First-principles data

compound; symmetry; functional; result; expt.
GdFeO3; Pnma; rVV10; "lattice constant a 5.711 Å; lattice constant b 7.699 Å; lattice constant c 5.374 Å"; a = 5.598, b = 7.671, c = 5.352 Å (295 K, powder XRD, on the paper's own axes)
Re2C; P63/mmc; PBE+D3; energy of formation -0.1 eV/atom; -
Y2C electride; R-3m; r2SCAN meta-GGA; volume 23 Å³/atom; volume 22.71 Å³/atom (diffraction)
β-Ga2O3; C2/m; PBE0; "isotropic shear modulus 79.9 GPa; isotropic Young's modulus 209 GPa; isotropic Poisson's ratio 0.309; elastic constant C11 247 GPa; elastic constant C12 128 GPa; elastic constant C13 135 GPa"; shear modulus 88 GPa (β, 298 K, Voigt average of measured single-crystal stiffnesses), Young's modulus 261 GPa (β, single crystal, thin suspended crystal, nanomechanical resonator), Poisson's ratio 0.31 (single crystal, resonant ultrasound spectroscopy)